DFT results

perovskite-type SrHfO3 with 1 Hf and 1 vacancy, both on the Sr sublattice, per 8 formula units, lowest arrangement found, stress-free, space group Pmm2, pseudocubic axes a ≤ b ≤ c; r2SCAN+rVV10 (remark: not checked against measurements); lattice parameter a 4.006 Å; cell parameter along the b axis 4.044 Å; c lattice parameter 4.075 Å; V/f.u. 66.02 Å³; average bond angle at the anions bridging octahedra 153.2 degrees
B2 MgAg [Pm-3m]; r²SCAN; lattice parameter a 3.303 Å; vs experimental value: a = 3.302 Å (diffraction)
Al0.75Sc0.25N:Si with compensating cation vacancies, layered hexagonal with the layers fixed flat, cation-site fractions 18.8% Si and 6.25% vacant, 0 GPa, Al24Sc12Si9N48 quasirandom supercell, single configuration; r²SCAN (remark: not checked against measurements); lattice parameter a 3.360 Å; c-axis lattice constant 4.262 Å
marcasite-type cobalt diarsenide, unit cell chosen so that c < a < b; r²SCAN; lattice parameter a 5.069 Å; unit-cell edge length b 5.859 Å; c lattice constant 3.102 Å
Pd5TlSe [P4/mmm]; r²SCAN; lattice parameter a 4.071 Å; c lattice constant 7.130 Å
L11 PtCu [R-3m]; r²SCAN; hexagonal lattice constant a 2.718 Å; c (hexagonal axes) 12.769 Å
rs-CaO, stress-free, space group Fm-3m, pseudocubic axes a ≤ b ≤ c; LDA (remark: this method missed its lab check); lattice parameter a 4.706 Å; cell parameter along the b axis 4.706 Å; c lattice parameter 4.706 Å; V/f.u. 26.06 Å³
layered hexagonal (held flat) AlN with compensating vacancies on 2.08% of the cation sites and compensating vacancies on 2.08% of the N sites, supercell of Al47N47, σij = 0 for all components; LDA; lattice parameter a 3.285 Å; c-axis lattice constant 4.101 Å
L12 MgAg3 [Pm-3m]; PBEsol; lattice parameter a 4.079 Å; vs experimental value: a = 4.109 Å (diffraction)
polar orthorhombic (Pca21) Hf0.5Zr0.5O2 with Gd on 12.5% of the cation sites and Ta on 12.5% of the cation sites, stress-free, one quasi-random Hf12Zr12Gd4Ta4O64 cell; r²SCAN (remark: not checked against measurements); lattice parameter a 5.291 Å; unit-cell edge b 5.083 Å; c-axis lattice constant 5.111 Å
Al,Ge-codoped polar orthorhombic (Pca2_1) Hf0.5Zr0.5O2 with Al on 12.5% and Ge on 6.25% of the cation sites and compensating vacancies on 3.12% of the O sites, 0 GPa, Hf13Zr13Al4Ge2O62 quasirandom supercell, single configuration; PBEsol (remark: not checked against measurements; the polar phase is strongly distorted); lattice parameter a 5.264 Å; unit-cell edge b 4.965 Å; c-axis lattice constant 5.050 Å
perovskite-type SrTiO3, (110) film at +1% biaxial strain, space group Cc, pseudocubic axes a ≤ b; PBEsol (remark: not checked against measurements); lattice parameter a 3.899 Å; cell parameter along the b axis 3.899 Å; c lattice parameter 3.932 Å; V/f.u. 59.76 Å³; average bond angle at the anions bridging octahedra 169.8 degrees; greatest deviation of any interaxial angle from 90° 1.0 degrees
layered hexagonal (held flat) Al0.75Sc0.25N with In on 8.33% of the cation sites, stress-free, one quasi-random Al32Sc12In4N48 cell; PBEsol (remark: not checked against measurements); lattice parameter a 3.437 Å; c-axis lattice constant 4.314 Å
TiO2 crystallized in the anatase phase, (101) thin film, -1% in-plane biaxial strain, C2/m, in the ideal anatase cell setting; LDA (remark: not checked against measurements); lattice parameter a 3.764 Å; cell parameter along the b axis 3.705 Å; c lattice parameter 9.411 Å; V/f.u. 32.80 Å³; greatest deviation of any interaxial angle from 90° 1.0 degrees
zinc blende AlN with Dy on 8.33% of the cation sites, stress-free, one quasi-random Al44Dy4N48 cell; r2SCAN+rVV10 (remark: not checked against measurements); lattice parameter a 4.438 Å
Nd-substituted AlN in the zinc blende structure, with a Nd cation site fraction of 16.7%, 0 GPa, Al40Nd8N48 quasirandom supercell, single configuration; PBEsol (remark: not checked against measurements); lattice parameter a 4.545 Å
w-AlN:In with In at 16.7% of cation sites, (0001) film, equibiaxial strain -2%, one SQS realization, cell contents Al40In8N48; r2SCAN+rVV10 (remark: not checked against measurements); lattice parameter a 3.109 Å; c-axis lattice constant 5.159 Å
anatase cell of 8 TiO2 units with 1 of its titanium atoms replaced by hafnium, (101) thin film, 0% in-plane biaxial strain, P-42m, in the ideal anatase cell setting; r2SCAN+rVV10 (remark: not checked against measurements); lattice parameter a 3.800 Å; cell parameter along the b axis 3.800 Å; c lattice parameter 9.676 Å; V/f.u. 34.92 Å³
perovskite-type SrHfO3, (001) film, +1% biaxial epitaxial strain, Pnma, apc ≤ bpc; PBEsol (remark: not checked against measurements); lattice parameter a 4.112 Å; cell parameter along the b axis 4.112 Å; c lattice parameter 4.042 Å; V/f.u. 68.36 Å³; average bond angle at the anions bridging octahedra 157.0 degrees
yttrium-doped Hf0.5Zr0.5O2 in the polar Pca2_1 phase, Y on 12.5% of cation sites with compensating V_O on 3.12% of O sites, (001) film, equibiaxial strain 0%, one SQS realization, cell contents Hf14Zr14Y4O62; r2SCAN+rVV10 (remark: not checked against measurements); lattice parameter a 5.255 Å; unit-cell edge b 5.079 Å; c-axis lattice constant 5.127 Å
zirconium-doped wurtzite Zn0.67Mg0.33O (4.17% of the cation sites) with 4.17% compensating cation vacancies, 0 GPa, Zn28Mg16Zr2O48 quasirandom supercell, single configuration; r²SCAN (remark: not checked against measurements); lattice parameter a 3.296 Å; c-axis lattice constant 5.029 Å
ε-Au3In, axes labelled so that a is shorter than b; RPBE; lattice parameter a 4.8147 Å; unit-cell edge length b 6.1138 Å; c lattice constant 5.3165 Å; vs experimental value: a = 4.746, b = 5.864, c = 5.168 Å (diffraction, on the paper's own axes)
erbium-doped ZrO2 in the polar Pca2_1 phase, Er on 12.5% of cation sites with compensating V_O on 3.12% of O sites, 0 GPa, Zr28Er4O62 quasirandom supercell, single configuration; r2SCAN+rVV10 (remark: not checked against measurements; a more distorted form of the stress-free polar phase is lower); lattice parameter a 5.281 Å; unit-cell edge b 5.097 Å; c-axis lattice constant 5.148 Å
PtAg3 [Pm-3m]; RPBE; lattice parameter a 4.1376 Å
rutile-phase TiO2 with 2 substitutional Te on the Ti sublattice per 8-formula-unit supercell, Cm (No. 8), one SQS, σij = 0, ideal rutile frame with a ≤ b; r2SCAN+rVV10 (remark: not checked against measurements); lattice parameter a 4.677 Å; cell parameter along the b axis 4.677 Å; c lattice parameter 3.090 Å; V/f.u. 33.79 Å³; greatest deviation of any interaxial angle from 90° 0.2 degrees
elemental silicon (Si) [Fd-3m], hydrostatic pressure fixed at 8 GPa; r²SCAN; lattice parameter a 5.313 Å
hexagonal magnesium diboride; RPBE; lattice parameter a 3.095 Å; c lattice constant 3.560 Å; vs experimental value: a = 3.086, c = 3.524 Å (hexagonal AlB2-type, ceramic, X-ray diffraction)
Ru2P [Pnma], axes b < a < c; r²SCAN; lattice parameter a 5.852 Å; unit-cell edge length b 3.861 Å; c lattice constant 6.978 Å; vs experimental value: a = 5.902, b = 3.859, c = 6.896 Å (diffraction, on the paper's own axes)
cubic (B1) Al0.75Sc0.25N with 6.25% Zn on the cation sublattice and 2.08% compensating vacancies on the N sublattice, 0 GPa, Al33Sc12Zn3N47 quasirandom supercell, single configuration; r2SCAN+rVV10 (remark: not checked against measurements); lattice parameter a 4.188 Å
manganese-doped HfO2 in the polar Pca2_1 phase, Mn on 9.38% of cation sites with compensating V_O on 4.69% of O sites, 0 GPa, Hf29Mn3O61 quasirandom supercell, single configuration; HSE06 (remark: not checked against measurements; the polar phase is strongly distorted); lattice parameter a 5.194 Å; unit-cell edge b 5.058 Å; c-axis lattice constant 5.082 Å
GaN [P63mc], wurtzite structure, under a constant hydrostatic tension of 2 GPa; PBEsol; lattice parameter a 3.197 Å; c lattice constant 5.209 Å
Al,Ta-codoped polar orthorhombic ZrO2 (Pca2₁) with 3.12% Al and 3.12% Ta on the cation sites, 0 GPa, Zr30AlTaO64 quasirandom supercell, single configuration; PBEsol (remark: not checked against measurements); lattice parameter a 5.255 Å; unit-cell edge b 5.033 Å; c-axis lattice constant 5.058 Å